First-principles data

formula	space group	system	method	remark	result	experiment
SnGeO4	Cmmm	-	GGA-PBE	-	Voigt–Reuss–Hill shear modulus 93.09 GPa; aggregate Young's modulus Y (VRH) 236.9 GPa	-
Ag4MnVO6	No. 15	-	PBE+U	-	formation energy -1.22 eV atom⁻¹	-
HfWO4	No. 123	-	HSEsol	-	calculated E_g 0.00 eV	-
Ti3V2Si3	No. 193	-3% biaxial strain in the (10-10) plane, other dimensions held	GGA-PBEsol	-	nearest-neighbor distance averaged over all atoms 2.462 Å; smallest first-neighbour distance of vanadium 2.372 Å; first-shell V bond distance (max.) 2.496 Å	-
GeCr2SiS6	R3	-	rVV10	not the ground state	formation energy -0.65 eV atom⁻¹	-
B2 GaCo	No. 221	-	GGA-PBE	without LO-TO splitting	highest phonon wavenumber at q = 0 (without LO–TO splitting) 229 cm-1	-
PtHgSeTe	No. 123	-	PET-OMAD-S (machine-learned potential)	without LO-TO splitting	highest phonon wavenumber at q = 0 (without LO–TO splitting) 180 cm-1	-
Ca2TiSiO6	No. 123	-	rigid-ion Morse (force field)	-	mean atomic volume 10.5 Å³ per atom	Ca2TiSiO6 (Fm-3m): volume 10.17 Å³/atom (diffraction)
CsCl-type RhAl	-	-	LDA	-	bulk modulus B_0 226 GPa	-
YZrCl2	-	sheet	PET-MAD-S 1.6 (machine-learned potential)	without LO-TO splitting	highest phonon wavenumber at q = 0 (without LO–TO splitting) 299 cm-1	-
MgZnO2	P-1	-	MACE-MPA-0 (machine-learned potential)	-	mean atomic volume 9.9 Å³ per atom	-
CuIn2SnO6	No. 187	-0.5% biaxial strain in the (0001) plane	GGA-PBEsol	-	net magnetization 0.10 Bohr magnetons per atom	-
MgCd2ZnS4	R3m	-	HSE	-	calculated smallest direct gap 2.679 eV	-
CuIn2Sn2	No. 15	-4.5% uniaxial strain along [010]	GGA-PBEsol	doubtful	mean transverse normal strain 1.752 %	-
WCoCu	No. 151	on the lattice of WCoAl	BLYP	-	average DOS within approximately ±0.2 eV of the Fermi level 1.082 states/eV per atom	-
Re3VS5Se3	No. 156	-	PBE+D3(BJ)	-	ρ 8.021 g/cc; nearest-neighbor distance averaged over all atoms 2.408 Å; a 3.167 Å; cell parameter along the c axis 23.99 Å; mean distance between the rhenium site and the 6 closest atoms 2.444 Å	-